Calculated properties

As measured, ReO3 (Pm-3m) has a volume of 13.02 Å³/atom (diffraction). MACE-MPA-0 (machine-learned potential) predicts that cubic ReO3 (No. 221) (Pm-3m starting model) has a volume of 14 Å³ per atom.
GFN1-xTB (tight binding) predicts that Si6GeSn5 (No. 156) (ε_biax = -1% in the (0001) plane) has an energy relative to the unstrained cell of 1.626 meV/atom and a mean in-plane stress, positive in tension of -1.080 GPa.
DFT (PBEsol) gives InNaClI (No. 123) (in the unit cell of NaAgClI) a mean distance to the nearest neighbour of 2.891 Å and a mean distance from the In site to its 6 nearest neighbours of 2.953 Å.
HSE06@PBE predicts that HfZr2O6 (P-3m1) (at 4 GPa) has a calculated smallest direct gap of 5.600 eV.